Computed values

At the r2SCAN+D3(BJ)-ATM+SOC level, MoNbN (space group #156) shows a computed electronic band gap of 0.00 eV. At the GW (G₀W₀@PBE) level, cubic SrTiO3 (space group Pm-3m) (+1.6% biaxial strain in the (001) plane, other dimensions held) shows a computed electronic band gap of 3.26 eV. Experimentally, unstrained SrTiO3 (cubic perovskite, Pm-3m) has a band gap of 3.25 eV. At the r2SCAN meta-GGA level, Sr<sub>3</sub>ZrHfTiO<sub>9</sub> (space group #38) (-1.5% (100) biaxial strain) shows a computed electronic band gap of 3.12 eV. According to HSE06 hybrid DFT, Al<sub>3</sub>PAsSb (space group #44) has a computed electronic band gap of 1.72 eV. At the PBE0@PBE level, In<sub>3</sub>GaSe<sub>3</sub>S (space group #156) shows a computed electronic band gap of 1.72 eV. At the PBE0@PBE level, InGa<sub>2</sub>Al<sub>3</sub>P<sub>6</sub> (space group #8) shows a computed electronic band gap of 2.82 eV. According to DFT-LDA, Mn<sub>3</sub>AlC (space group #221) (opposite spins on successive (111) layers) has a computed electronic band gap of 0.00 eV. At the HSE06 hybrid DFT level, Sn<sub>2</sub>GeSi (space group #156) (+0.75% (0001) biaxial strain) shows a computed electronic band gap of 0.00 eV. According to HSE06@PBE, PbCd5Se5Te (space group Cm) has a computed electronic band gap of 1.74 eV. According to PBE0, InScN<sub>2</sub> (space group #156) has a computed electronic band gap of 3.20 eV. According to HSE06 hybrid DFT, CsHgBr3 (space group Pm-3m) (-1% uniaxial strain along [111]) has a computed electronic band gap of 0.00 eV. When unstrained CsHgBr3 (trigonal noncentrosymmetric, P32) is measured, the band gap is 3.0 eV (powder, UV-vis diffuse reflectance). According to HSE06@PBE, alpha-tungsten trioxide (space group #129) (-1% (001) biaxial strain) has a computed electronic band gap of 2.23 eV. Experiment gives unstrained WO3 (P21/c) a band gap of 2.6 eV. According to rSCAN, Sc<sub>2</sub>GaN<sub>3</sub> (space group #164) has a computed electronic band gap of 1.17 eV. At the GFN1-xTB (tight binding) level, 27R-silicon carbide (-2.4% uniaxial deformation along [1-100], cell otherwise fixed) shows a computed electronic band gap of 2.17 eV. Experimentally, unstrained SiC (2H, P63mc) has a band gap of 3.2 eV. According to r2SCANh, In<sub>4</sub>AsN<sub>3</sub> (space group #215) (uniaxial strain ∥ [111]: +2.25%) (remark: doubtful: the k-mesh, or the interpolation on it, may be too coarse) has a computed electronic band gap of 0.24 eV. At the rSCAN level, Pb<sub>2</sub>ZrHfO<sub>6</sub> (space group #123) shows a computed electronic band gap of 2.88 eV.